Simulation summary

The (110) surface of rutile MgF2 (space group P42/mnm) (13.1 Å film) was studied in PBEsol, where its specific surface energy equals 0.67 J m-2.

Within r2SCAN+D3(BJ), Mo2WS3Se3 (space group Cm, #8) is found to have an average volume per atom of 19.3 Å^3/atom.

TeSe (space group P4/mmm, #123) was studied in WC, where its average volume per atom equals 26.7 Å^3/atom.

Within PW91, Sc3Al2N5 (space group Immm) is found to have a computed VBM–CBM gap of 0.62 eV.

Within PBEsol, the (010) facet of TiHf2NbC4 (titanium hafnium niobium carbide) (space group C2/m, #12) (6.4 Å film) is found to have a nearest-neighbor distance averaged over all atoms of 2.077 angstrom, a film thickness t from the outermost nuclear positions of 4.653 angstrom and a shortest interatomic contact of 2.022 angstrom.

intermetallic Cd3In(010) surface (space group Immm, #71) (5.5 Å film) was studied in PBEsol, where its nearest-neighbor distance averaged over all atoms equals 2.910 angstrom, its film thickness t from the outermost nuclear positions equals 2.934 angstrom and its shortest interatomic contact equals 2.910 angstrom.

Within TPSS, an antimony-on-phosphorus substitution in filled skutterudite Os4LaP12 (space group Im-3, #204) (1 in 24) (remark: doubtful) is found to have a DOS within ~0.4 eV of E_F of 0.223 states/eV per atom.

AlGa2As2Sb(11-20) surface (space group P3m1, #156) (6.2 Å film) was studied in LDA, where its E_vac − E_CBM equals 5.00 eV.

CdZn5S6 (cadmium zinc sulfide) (space group P3m1, #156) was studied in PBEsol, where its length of lattice vector a equals 3.829 angstrom and its lattice constant c equals 18.93 angstrom.

Within r2SCAN, a neutral N vacancy (site 3 of 5) in In2Ga3N5 (space group Cm) (30-atom cell, from the pure elements) is found to have a ΔE_f of 1.50 eV.

Within r2SCAN, wurtzite InSb(10-10) surface (4.0 Å film) is found to have a specific surface energy of 0.35 J m-2.

Within PBEsol, a neutral tin antisite on the selenium site in a sheet of SnSe2 (tin selenide) (under +1.5% of biaxial strain in its plane, 36-atom cell) (remark: doubtful) is found to have an E_vac − E_CBM of 5.10 eV.

intermetallic Y4AgHg2In(11-20) surface (space group R-3m, #166) (12.9 Å film) was studied in r2SCAN+rVV10, where its vacuum work function equals 3.75 eV.

Ni2LaSiGe (space group Fmm2, #42) was studied in PBE, where its mixing enthalpy with respect to I4/mmm LaNi2Ge2 and I4/mmm LaNi2Si2 equals 0.946 meV/atom.

Within HSE06@PBE, a 2D sheet of alpha-SnSe (space group Pnma, #62) (2 layers) is found to have a computed VBM–CBM gap of 1.25 eV. In experiments on SnSe (alpha phase, Pnma), the band gap is 1.4 eV (few layers, film, 6 layers, 4.2 K, scanning tunneling spectroscopy).

A nitrogen-on-carbon substitution in Zr2CSn MAX phase (1 in 8) was studied in PBE, where its length of lattice vector a equals 3.369 angstrom, its lattice constant c equals 14.71 angstrom, its average nearest-neighbor distance at the 6-coordinate dopant site equals 2.306 angstrom and its per-atom volume change ΔV/V_0 equals -0.602 %.

Within PBEsol, a (110)-cut slab of intermetallic VFe (about 10 Å thick) (remark: doubtful) is found to have a computed VBM–CBM gap of 0.00 eV.

A gallium-on-germanium substitution (site 1 of 2) in ordered Hf0.5Zr0.5GeO4 (space group I-4, #82) (1 in 4) was studied in PBEsol, where its total magnetic moment per cell equals 0.998 μB and its largest local magnetic moment (spin contribution) equals 0.114 μB.

Within MACE-MPA-0 (machine-learned potential), a phosphorus-on-selenium substitution (site 1 of 4) in NbW2MoSe8 (niobium tungsten molybdenum selenide) (space group Pmm2, #25) (1 in 16) (remark: doubtful: it includes the strain energy of another functional's geometry) is found to have a substitutional energy of 0.96 eV.

A neutral Te interstitial in trigonal Te (space group P3121) (27-atom cell) was studied in PBE+rVV10L, where its computed energy gap between occupied and unoccupied states equals 0.000 eV.

Within PBE, a neutral vacancy on the tin sublattice in ordered MgSn0.5Ge0.5O3 (space group R3, #146) (40-atom cell) is found to have a total magnetic moment per cell of 4 μB and a largest local magnetic moment (spin contribution) of 0.364 μB.

Within MACE-MPA-0 (machine-learned potential), Ti3Ag2TeP6O24 (space group R3, #146) is found to have a K_0 of 81 GPa.

Within AM05, rutile GeO2(110) surface (15.7 Å film) is found to have an E_vac − E_CBM of 6.34 eV.

Within LDA, the (110) facet of MnFeB8 (manganese iron boride) (space group P2/m, #10) (5.0 Å film) is found to have a computed VBM–CBM gap of 0.00 eV.

Within SevenNet-0+D3(BJ) (machine-learned potential), a neutral antimony antisite on the bismuth site (site 2 of 4) in Bi2SbTe3 (space group P3m1, #156) (36-atom cell, from the pure elements) is found to have a ΔE_f of 0.24 eV.

A nickel-on-cobalt substitution (next to 6 Co, 1 Ge and 6 Si) in ordered CoGe0.25Si0.75 (space group R3, #146) (1 in 16) was studied in r2SCAN, where its length of lattice vector a equals 6.256 angstrom, its lattice constant c equals 7.726 angstrom, its average nearest-neighbor distance at the 13-coordinate dopant site equals 2.546 angstrom and its per-atom volume change ΔV/V_0 equals 0.229 %.

The (010) facet of TiRuO4 (titanium ruthenium oxide) (space group Cmmm, #65) (10.0 Å film) was studied in PBE, where its nearest-neighbor distance averaged over all atoms equals 1.922 angstrom, its film thickness t from the outermost nuclear positions equals 9.205 angstrom and its shortest interatomic contact equals 1.822 angstrom.

O substituting for Cl in ZrPCl (space group P3m1) (under +2.4% of biaxial strain in the (0001) plane, 1 in 9) was studied in optB88-vdW (remark: doubtful), where its total magnetic moment per cell equals 0.945 μB.

Within BLYP, intermetallic Sc2ZnAl(110) surface (space group Fm-3m, #225) (7.1 Å film) is found to have a DOS within ~0.2 eV of E_F of 0.924 states/eV per atom.

Within r2SCAN, ordered ZnSn0.5Ge0.5O3 (space group R3, #146) (remark: doubtful: it includes the strain energy of another functional's geometry) is found to have a mixing enthalpy with respect to R-3 ZnSnO3 and R-3 ZnGeO3 of 11.48 meV/atom.

GeSi2N4(010) surface (space group P2_1/m, #11) (7.4 Å film) was studied in PBE, where its ionization energy equals 5.82 eV.

Within r2SCAN, a 2D sheet of CdTeMoO6 (space group P-42_1m, #113) (1 layer) is found to have an electron band mass of 1.09 m₀.